{"formula": "NiRh", "sg": "P4/mmm", "case": "double counting: fixed, kelvin: 600", "xc": "r²SCAN+DMFT at 600 K with a fixed double counting, paramagnetic", "DMFT gap in the paramagnetic phase [eV]": 0.0, "effective mass enhancement from dynamical mean-field theory": 1.40}
{"formula": "Mg2InSbO6", "sg": "R3", "xc": "DFT (r2SCAN)", "density [g/cm³]": 5.65, "E_hull (compound itself excluded from the hull) [meV/atom]": -3, "atomisation energy per atom [eV per atom]": 4.79, "experiment": "Mg2InSbO6 (rhombohedral Mg3TeO6 type, R-3): density = 5.43 g/cm³ (X-ray density)"}
{"formula": "La3Rh2In3", "sg": "C2/m", "xc": "DFT (r2SCAN)", "volume per atom [Å^3/atom]": 26.1}
{"formula": "SrY2F8", "sg": "C2/m", "xc": "DFT (r2SCAN)", "volume per atom [Å^3/atom]": 12.8}
{"formula": "PrMn2Si2C", "sg": "P4/mmm", "xc": "DFT (r2SCAN)", "remark": "4f levels left out", "theoretical electronic band gap [eV]": 0.00}
{"formula": "HfVW", "sg": "Imma", "xc": "DFT (r2SCAN)", "density [g/cm³]": 13.38, "E_hull (compound itself excluded from the hull) [meV/atom]": 1, "atomisation energy per atom [eV per atom]": 6.44, "N(E_F) [per eV per atom]": 1.33}
{"formula": "BiCuOSe", "sg": "P4/nmm", "xc": "DFT (r2SCAN)", "bulk modulus [GPa]": 86, "experiment": "bulk modulus = 83 GPa (powder, synchrotron XRD in diamond anvil cell)"}
{"formula": "ordered ZnTe0.5S0.5", "sg": "I-42d", "xc": "DFT (r2SCAN)", "magnetic moment per atom [Bohr magnetons per atom]": 0.00}
{"formula": "Ti4MoC5", "sg": "P63/mmc", "case": "double counting: fixed, bands: pbesol, kelvin: 600", "xc": "PBEsol+DMFT at 600 K with a fixed double counting, paramagnetic", "DMFT gap in the paramagnetic phase [eV]": 0.0, "effective mass enhancement from dynamical mean-field theory": 1.07, "coefficient of the T-linear electronic heat capacity per formula unit in DMFT [mJ/(mol K²)]": 3.0, "long-time μ_loc (DMFT) [μB]": 0.06, "instantaneous local moment (DFT+DMFT) [μB]": 1.713}
{"formula": "Ba2Bi2O5", "sg": "P21/c", "xc": "DFT (r2SCAN)", "magnetic moment per atom [Bohr magnetons per atom]": 0.00}
{"formula": "L12 Ni3Al", "xc": "DFT (r2SCAN)", "theoretical electronic band gap [eV]": 0.00, "experiment": "band gap = 0 eV (Cu3Au type, a metal, no gap)"}
{"formula": "SrCaCuGe3", "sg": "Fmmm", "xc": "DFT (r2SCAN)", "magnetic moment per atom [Bohr magnetons per atom]": 0.00}
{"formula": "anti-K2NiF4-type Ca4Sb2O", "xc": "r²SCAN+rVV10", "theoretical electronic band gap [eV]": 1.23}
{"formula": "Ba2HOI", "sg": "Cmme", "xc": "r²SCAN+rVV10", "bulk modulus [GPa]": 25}
{"formula": "tetragonal Bi4Ti3O12", "xc": "hybrid DFT (HSE06)", "theoretical electronic band gap [eV]": 2.84, "experiment": "Bi4Ti3O12 (orthorhombic layered perovskite (Aurivillius), Aea2): band gap = 3.33 eV (powder, UV-vis diffuse reflectance spectroscopy)"}
{"formula": "half-Heusler LiZnAs", "xc": "hybrid DFT (HSE06)", "theoretical electronic band gap [eV]": 1.59, "experiment": "band gap = 1.51 eV (300 K, optical absorption edge)"}